Calculated properties

CuFeS2 (I-4), +3% uniaxial strain along [001]; optB88-vdW; DOS near E_F (about ±0.2 eV) 0.293 states/eV per atom; largest on-site spin moment 2.777 Bohr magnetons [lab value: unstrained CuFeS2 (I-42d): ordered moment 3.85 μB (for Fe)]
double perovskite WCa₃O₆, +1.5% isotropic strain within the (100) plane; Hartree-Fock; theoretical band gap 12.92 eV [lab value: unstrained WCa3O6 (P21/c): band gap 3.6 eV (powder, diffuse reflectance)]
C₄Br₄S₃ (P1̄), at p = 1 GPa; HSE06+D3; theoretical minimum direct band gap 2.646 eV
RhSrBaGe (R3m); PET-OMat-S (machine-learned potential); V/N 35.7 Å³ per atom